Simulation summary

(100) MgRh<sub>2</sub>Zn<sub>2</sub> surface [P4/mbm], 13.8 Å film | r2SCAN | electron work function 4.29 eV
CHf<sub>4</sub>N<sub>3</sub> [C2/m] | r2SCAN | cell length a 5.583 Å | b 3.223 Å | unit cell dimension c 21.11 Å
Ru5CoAl6 [P4/mmm] | TM | DOS within ~0.4 eV of E<sub>F</sub> 0.711 states/eV per atom
copper indium ditelluride [Pmn2<sub>1</sub>] | r2SCAN | volume 30.5 Å3/atom [experimental value: CuInTe2 (I-42d): volume 29.33 Å³/atom (diffraction)]
LaFAt2 [R3m], Te substituting for At (site 1 of 2), 1 in 14 | SOGGA (remark: doubtful: it includes the strain energy of another functional's geometry) | energy of substitution 1.92 eV
(010) AlCoCu<sub>2</sub> surface [C2/m], 5.4 Å film | r2SCAN (remark: doubtful) | spin polarisation in the vicinity of the Fermi level -18.80 %
Bi<sub>2</sub>Pd<sub>5</sub>Sr, thin (001)-oriented layer, about 12 Å thick (on the ordered crystal's own axes) | PBEsol | electron work function 4.28 eV
Cr<sub>2</sub>MnSe<sub>6</sub>Ti [R3], substitutional tin impurity at the chromium site (Sn<sub>Cr</sub>) (site 1 of 2), 1 in 6 | HSE06 (remark: doubtful: it includes the strain energy of another functional's geometry) | energy of substitution 1.43 eV
Ca<sub>3</sub>In<sub>3</sub>Zn<sub>8</sub> [C2/m], neutral vacancy on the indium sublattice (V<sub>In</sub>) (12-fold site), 28-atom cell | vdW-DF2 | DOS within ~0.4 eV of E<sub>F</sub> 0.490 states/eV per atom
BaP<sub>2</sub>Pd<sub>4</sub>Sn [P4/mmm] | r2SCAN | cell length a 4.080 Å | unit cell dimension c 9.841 Å
(100) PbSe<sub>2</sub>Sn surface [P4/nmm], 4.4 Å film | HISS | electron affinity (EA) 3.27 eV
AuCu<sub>4</sub>La<sub>2</sub>Si<sub>3</sub> [C222], substitutional antimony impurity at the silicon site (Sb<sub>Si</sub>) (4-fold site), 1 in 9 | HSE06 (remark: doubtful: it includes the strain energy of another functional's geometry) | energy of substitution -0.67 eV